Computed values

Calculations on monoclinic Bi<sub>2</sub>Sn<sub>2</sub>O<sub>7</sub> (C2/m) with HSE06 yield an average distance from the Sn site to its 4 nearest neighbors of 1.977 angstrom.
With HSE06, we obtain for tetragonal NaAg<sub>4</sub>Cl<sub>5</sub> (I4/mmm) (uniaxial strain ∥ [001]: +1.5%, transverse dimensions constant) a calculated E<sub>g</sub> (direct) of 3.921 eV, an E<sub>strained</sub> − E<sub>unstrained</sub> of 0.771 meV/atom and a longitudinal stress in uniaxial tension (+) or compression (−) of 0.725 GPa.
With RPA@r²SCAN, we obtain for scheelite-type CaMoO<sub>4</sub> (I4<sub>1</sub>/a) an enthalpy of formation of -2.63 eV atom⁻¹. In the lab, CaMoO4 (I41/a) shows a formation enthalpy of -1546 kJ/mol (298 K, Kubaschewski's thermochemical tables).
With PET-OMat-S (machine-learned potential), we obtain for rhombohedral Pb<sub>3</sub>HgSnS<sub>5</sub> (R3m) (remark: without LO-TO splitting) a highest Γ-point phonon frequency of 229 cm⁻¹.
Calculations on Pb2Sb2O4BrCl (Amm2) (-0.8% uniaxial strain along [001]) with r2SCAN yield a V/N of 19.5 Å3/atom.
With PBEsol, we obtain for TaMoGe₂Si₂ (#38) an enthalpy of formation of -0.37 eV atom⁻¹.
Calculations on trigonal HfSn<sub>2</sub>Te<sub>6</sub> (P-3m1) (under biaxial strain of +2% in the (0001) plane) with BEEF-vdW yield a V/N of 34.9 Å3/atom.
With DD-RSH-CAM, we obtain for orthorhombic ZrSSe (Pnma) a calculated E<sub>g</sub> (direct) of 1.572 eV.
With rSCAN, we obtain for monoclinic Sr<sub>2</sub>ZrPbO<sub>6</sub> (P2<sub>1</sub>/c) (remark: doubtful: it includes the strain energy of another functional's geometry) an energy of mixing ΔE<sub>mix</sub> (reference states: SrZrO<sub>3</sub> and SrPbO<sub>3</sub>, both in space group Pnma) of 0.294 meV/atom.
Calculations on LiIrTe2 (P63/mmc) with MACE-MPA-0+D3(BJ) (machine-learned potential) yield an enthalpy of formation of -0.38 eV atom⁻¹.
Calculations on triclinic MgP<sub>4</sub>O<sub>8</sub> (P-1) with HSE06 yield a V/N of 13.5 Å3/atom.
Calculations on LiBSe2 (I-42d) (at 4.5 GPa) with PBEsol yield a calculated E<sub>g</sub> of 1.47 eV.
Calculations on orthorhombic CsRbPdCl<sub>4</sub> (Pmmm) with r2SCAN yield an enthalpy of formation of -1.64 eV atom⁻¹.
With HISS, we obtain for orthorhombic YNi<sub>4</sub>Ge (Cmmm) (remark: without LO-TO splitting) a highest Γ-point phonon frequency of 319 cm⁻¹.
Calculations on L12 TiAl3 (Pm-3m) (-0.5% biaxial strain in the (001) plane) with HSE03 yield a V/N of 15.4 Å3/atom.
With MS2, we obtain for orthorhombic RuB<sub>2</sub> (sheared by +0.75% between the [001] and [100] axes) a DOS near E<sub>F</sub> (about ±0.2 eV) of 0.184 states/eV per atom.
Calculations on NaScS2 (R-3m) with GW (G0W0 from r²SCAN) yield a calculated E<sub>g</sub> (direct) of 4.454 eV.
Calculations on tetragonal Ga<sub>2</sub>SiSe (I-42d) with SevenNet-l3i5 (machine-learned potential) yield a V/N of 24.7 Å3/atom.
Calculations on rhombohedral Ti<sub>2</sub>HfMo<sub>2</sub> (R-3m) with MACE-MPA-0 (machine-learned potential) yield an elastic tensor component C<sub>44</sub> of 60.46 GPa, a Poisson's ratio (Hill) of 0.340, a polycrystalline P-wave velocity of 4.962 km s⁻¹, an aggregate shear-wave velocity V<sub>S</sub> of 2.442 km s⁻¹ and a θ<sub>D</sub> from elastic constants of 316.1 K.
With G0W0+BSE, we obtain for triclinic AlSeH (P1) (with the lattice vectors of GaSeH) a lowest direct exciton binding energy of 0.527 eV, an E<sub>X</sub> (lowest bright state) of 3.532 eV and an index of refraction at 589 nm (excitons included) of 2.352.
With TASK, we obtain for tetragonal CsNa<sub>2</sub>SbO<sub>4</sub> (I-42m) (remark: doubtful) a hole effective mass (harmonic mean over directions) of 2.024 m0.
Calculations on cubic Ru<sub>4</sub>Ni<sub>3</sub>PdP<sub>4</sub> (P-43m) with r2SCAN yield a maximum zone-centre vibrational frequency of the computational cell of 460.7 cm⁻¹ and an energy of mixing ΔE<sub>mix</sub> (reference states: RuPdP and RuNiP, both in space group F-43m) of 15.06 meV/atom.
Calculations on trigonal Cd<sub>4</sub>S<sub>2</sub>SeTe (P3m1) with Stillinger-Weber (force field) yield a wavenumber of the lowest-lying optical phonon at the Brillouin zone centre (negative if imaginary) of 47.29 cm⁻¹.
With HSEsol, we obtain for tetragonal RbScO<sub>2</sub> (I-42d) a calculated E<sub>g</sub> of 5.02 eV.
Calculations on hexagonal Hf<sub>6</sub>PtAl<sub>2</sub> (P-62m) (external pressure of 6 GPa) with PBEsol yield a V/N of 18.9 Å3/atom.
Calculations on Ga2AlP3 (I-4m2) (+2% biaxial strain in the (001) plane) with PBEsol yield a calculated E<sub>g</sub> of 1.24 eV.
With PBEsol, we obtain for rhombohedral Sn<sub>2</sub>Zn<sub>2</sub>SSe<sub>3</sub> (R3m) (remark: without LO-TO splitting) a highest Γ-point phonon frequency of 278 cm⁻¹.
Calculations on monoclinic NiAs<sub>2</sub> (C2/c) with HSE06 yield a calculated E<sub>g</sub> of 1.14 eV. When NiAs2 (β, rammelsbergite, marcasite type, Pnnm) is measured, the band gap is 0.05 eV (ceramic, approximate thermal gap from 400-500 K data, sintered sample, resistivity versus temperature).
With r²SCAN+rVV10, we obtain for SiGe2P4 (Fd-3m) a DOS near E<sub>F</sub> (about ±0.4 eV) of 0.437 states/eV per atom and an energy of mixing ΔE<sub>mix</sub> (reference states: Ge<sub>3</sub>P<sub>4</sub> and Si<sub>3</sub>P<sub>4</sub>, both in space group Fd-3m) of 44.38 meV/atom.
Calculations on Rb2MgSiSe4 (I-42m) (on the lattice of Rb2MgSiS4) with HSE06 yield a calculated E<sub>g</sub> (direct) of 3.920 eV.
Calculations on rhombohedral Si<sub>3</sub>Ge<sub>3</sub>N<sub>8</sub> (R-3m) with HSE06 yield a wavenumber of the lowest-lying optical phonon at the Brillouin zone centre (negative if imaginary) of 231.2 cm⁻¹.
Calculations on tetragonal CuGaSnTe<sub>4</sub> (I-4) with HLE17 yield a hole effective mass (harmonic mean over directions) of 0.312 m0.